compound & space group & system & method & net spin moment [μ_B/atom] & experimental value \\
\hline
MoNi & - & (001) film, about 11 Å thick ({001} on the underlying tetragonal axes), with Nb for the outermost Mo & PBE & 0.02 & - \\
nickel & Fm$\bar{3}$m & - & PBE & 0.64 & saturation moment per atom = 0.616 μB \\
Heusler FeCo$_2$Ge & - & (110) surface plane, 8.0 Å slab & PBE & 1.29 & - \\
CoNi & Pmmn & (001) surface plane, 8.5 Å slab & PBEsol & 1.27 & - \\
VTeSe & P3m1 & - & PBE+D3(BJ) & 0.26 & - \\
TaN & - & (11-20) film, about 7 Å thick, with V for the outermost Ta & PBE & 0.34 & - \\
PdNi$_5$ & C2/m & (100) surface plane, 6.2 Å slab & PBE & 0.66 & - \\
Li2VAlO4 & - & (100) film, about 10 Å thick (on the ordered crystal's own axes), with Co for the outermost V & PBEsol & 0.25 & - \\
NbMoTaVS$_8$ & Pmmm & - & PBE & 0.11 & - \\
MnCoB$_2$ & Pmn2$_1$ & (100) surface plane, 4.5 Å slab & PBEsol & 0.57 & - \\
spinel ZnNi$_2$O$_4$ & - & - & PBEsol & 0.28 & - \\
CoFe & Imma & (001) surface plane, 11.9 Å slab & PBEsol & 2.20 & - \\